Calculated properties

[AM05] FeP3O7 (space group C2221) (remark: not the ground state; doubtful): computed band gap = 0.00 eV
[LDA] distorted 1T-niobium ditelluride, uniaxial strain ∥ [010]: +1.5%: computed band gap = 0.00 eV [measured: unstrained NbTe2 (C2/m): band gap 0 eV (a metal, no gap)]
[HSE06] PbSnO3 (lead metastannate) (space group I4/mcm), +1.5% (001) biaxial strain, out-of-plane dimension fixed: computed band gap = 2.79 eV [measured: unstrained PbSnO3 (Fd-3m): band gap 2.8 eV (powder, UV-vis diffuse reflectance)]
[MGGAC] C4H5BrN2O (space group P-1), at 2 GPa: computed band gap = 4.17 eV
[HSE06+D3(BJ)] O (space group P42/mnm) (remark: doubtful: it relaxed to a cell whose proportions differ from the given one's by over 8%): computed band gap = 4.10 eV
[GW (G₀W₀@PBE)] AlB2-type MgB2 (space group P6/mmm): computed band gap = 0.00 eV [measured: band gap 0 eV (a metal, no gap)]
[r²SCAN+D3(BJ)] VPt3Se6Te2 (space group P3m1), uniaxial strain ∥ [11-20]: -1%: computed band gap = 0.00 eV
[HSE06] Ru4Si3Ge (space group R3): computed band gap = 0.70 eV
[HSE06] V2Sn2S7Se (space group P3m1), under 1 GPa: computed band gap = 0.00 eV
[HSE06] SrMg2P2O8 (space group R3m): computed band gap = 5.37 eV
[r²SCAN-L] Ta4WMo3 (space group C2/m): computed band gap = 0.00 eV
[HSE06] NiTa2H12 (space group P-1): computed band gap = 0.00 eV
[mBJ] ZrSi4C5 (space group R3m), at the lattice parameters of TiSi4C5: computed band gap = 1.10 eV
[HSE06] V2O5 (vanadium(V) oxide) (space group Pbam), sheared by +1.5% between the [010] and [001] axes: computed band gap = 2.50 eV [measured: unstrained V2O5 (Pmmn): optical gap 2.31 eV (powder, diffuse reflectance)]
[HSE06] CoNi12Au3 (space group P4/mmm) (remark: doubtful: the cell isn't fully relaxed): computed band gap = 0.00 eV
[HSE06] SnGeC4 (space group P-3m1): computed band gap = 0.00 eV
[HSE06] YMn3Ga9 (space group C2/m), uniaxial strain ∥ [001]: -1.5%: computed band gap = 0.00 eV
[HSE06@PBE] wurtzite germanium carbide (space group P63mc), biaxial ε∥ = -0.75%, (0001) plane: computed band gap = 3.28 eV
[B3LYP] MgZn5Se6 (space group P-62m): computed band gap = 1.40 eV
[r2SCAN] ZrPtGe (space group Pnma), -0.5% biaxial strain in the (001) plane: computed band gap = 0.00 eV
[r²SCANh] ZrSnS2Se2 (space group Cm), +3% (010) biaxial strain, out-of-plane dimension fixed: computed band gap = 0.61 eV
[rVV10] Sn2Se3 (tin sesquiselenide) (space group R-3m): computed band gap = 0.00 eV
[HSE06] K2HfCu2S4 (space group C2/m): computed band gap = 1.09 eV
[r²SCAN+rVV10] Nb2WVO8 (space group Cmmm) (remark: not the ground state): computed band gap = 0.00 eV
[HSE06] Ba2IrInO6 (space group C2/m): computed band gap = 0.57 eV
[HSE06] Y3Ru2Al (space group P4/mmm), at the lattice parameters of Y3Ru2In: computed band gap = 0.00 eV
[LDA] TiSi4C5 (space group R3m), uniaxial strain ∥ [1-100]: +1%: computed band gap = 1.05 eV
[HISS+SOC] BaSrZrTaO6 (space group I-4m2): computed band gap = 0.00 eV
[HSE06] IrMn3Ag2 (space group Pm), -3% (001) biaxial strain, out-of-plane dimension fixed: computed band gap = 0.00 eV
[v2-sregTM] NiAl3 (nickel trialuminide) (space group Pmmm), biaxial ε∥ = -0.8%, (010) plane: computed band gap = 0.00 eV [measured: unstrained NiAl3 (Pnma): band gap 0 eV (metallic, no gap)]
[r2SCAN] Zr4Ir2Co (space group R-3m), under 8 GPa: computed band gap = 0.00 eV
[r²SCAN+rVV10] Co2Ag3Al3 (space group P4/mmm), under 7.5 GPa: computed band gap = 0.00 eV